Calculations on the (001) surface of Fe2Pd6Au (space group Fmmm) (11.7 Å film) with PBEsol yield a surface energy of 2.10 J/m². Calculations on Ga<sub>4</sub>ZnMgSe<sub>6</sub>Te<sub>2</sub> (space group C2) with HSE06 yield a theoretical band gap of 1.86 eV. Calculations on a neutral Be interstitial in BeZn5S3Se3 (space group Cm) (36-atom cell) with HSE06 yield a largest shift of a host atom of 1.467 Å. Calculations on a sheet of CrPS<sub>4</sub> (chromium thiophosphate) (space group C2/m) (2 layers) with LDA yield an electron affinity of 5.06 eV. Calculations on the (010) surface of GaAl3P2Sb2 (space group Cm) (4.1 Å film) with PBEsol yield a surface energy of 0.57 J/m². With HISS, we obtain for Bi<sub>Se</sub> (3-fold site) in gamma-Sr<sub>2</sub>GeSe<sub>4</sub> (1 in 16) a theoretical widest gap near the Fermi level of 1.194 eV, a theoretical gap between filled and empty levels of 1.194 eV, a net spin moment of the cell of 1 μB and a largest spin moment on one atom of 0.316 μB. When undoped Sr2GeSe4 (Ama2) is measured, the band gap is 2.0 eV (optical). With r2SCAN, we obtain for Cd<sub>4</sub>ZnSe<sub>2</sub>S<sub>3</sub> (space group C2) a formation energy of -0.80 eV per atom. Calculations on Ti<sub>In</sub> in InScY<sub>2</sub>N<sub>4</sub> (space group Pmm2) (1 in 4) with HSE06 (remark: doubtful: the k-mesh, or the interpolation on it, may be too coarse) yield a theoretical widest gap near the Fermi level of 1.482 eV, a net spin moment of the cell of 0.000 μB and a largest spin moment on one atom of 0.000 μB. Calculations on Ag<sub>3</sub>Zr<sub>2</sub> (space group P4/nmm) with PBEsol yield a volume of 18.7 Å³ per atom. With v2-sregTM, we obtain for the NbZr<sub>3</sub>Hf(0 1 0) surface (space group P-1) (7.0 Å film) a density of states within about 0.2 eV of the Fermi level of 1.301 states/eV per atom. With r2SCAN, we obtain for As<sub>Ge</sub> in Sr<sub>3</sub>GeO (space group Imma) (1 in 8) a theoretical gap between filled and empty levels of 0.000 eV. With PET-OMat-S (machine-learned potential), we obtain for Pd<sub>2</sub>PtY<sub>3</sub>Mg<sub>3</sub> (space group P-62m) a bulk modulus of 73 GPa. Calculations on B<sub>C</sub> (site 3 of 3) in Zr<sub>2</sub>Hf<sub>3</sub>C<sub>3</sub>N<sub>2</sub> (space group Cm) (1 in 9) with SOGGA yield a substitution energy of 1.08 eV. With HSE06, we obtain for the Bi<sub>3</sub>La(1 0 0) surface (space group I4/mmm) (7.1 Å film) a work function of 3.95 eV. Calculations on the (11-20) surface of Cd4ZnSeTe4 (space group R3m) (4.5 Å film) with r2SCAN yield a surface energy of 0.23 J/m². Calculations on Ba<sub>2</sub>Se<sub>3</sub> (space group Cmc2<sub>1</sub>) with PBEsol yield a lattice constant a of 8.487 Å, a lattice constant b of 8.807 Å, a lattice constant c of 8.412 Å, a density of 5.405 g/cm³, a mean distance to the nearest neighbour of 2.888 Å and a shortest distance between two atoms of 2.526 Å. With r2SCAN, we obtain for a (100) film of ScY<sub>4</sub>Sb<sub>5</sub> (about 14 Å thick ({310} on the underlying cubic axes)) a work function of 4.13 eV. Calculations on the (100) surface of Sr2Au2Al (space group Fdd2) (10.8 Å film) with PBEsol yield a surface energy of 0.75 J/m². Calculations on the RhLa<sub>2</sub>MgO<sub>6</sub>(0 1 0) surface (space group P2<sub>1</sub>/c) (11.2 Å film) with SOGGA yield a magnetic moment of 0.10 μB per atom. Calculations on Cd2PbGeP4 (space group I-4) with MS-PBEl yield a hole mass (harmonic mean over directions) of 0.093 m_e and an energy of mixing from CdGeP2 and CdPbP2 in the I-42d structure of 6.479 meV/atom. Calculations on the (110) surface of Zr3Ni (space group Cmcm) (12.3 Å film) with r2SCAN yield a density of states within about 0.2 eV of the Fermi level of 0.922 states/eV per atom. Calculations on a neutral O vacancy (5-fold site) in Ba2AgSbO6 (space group I4/m) (50-atom cell) with LDA yield a theoretical gap between filled and empty levels of 0.191 eV. Calculations on SnCa<sub>2</sub>S<sub>4</sub> (space group Ama2) with r2SCAN yield a theoretical widest gap near the Fermi level of 3.018 eV and a theoretical gap between filled and empty levels of 3.018 eV. Experimentally, SnCa2S4 (orthorhombic) has a band gap of 2.32 eV. Calculations on V<sub>Sc</sub><sup>×</sup> in Zn<sub>2</sub>ScSbO<sub>6</sub> (space group R3) (40-atom cell) with r2SCAN yield a net spin moment of the cell of 3 μB and a largest spin moment on one atom of 0.273 μB.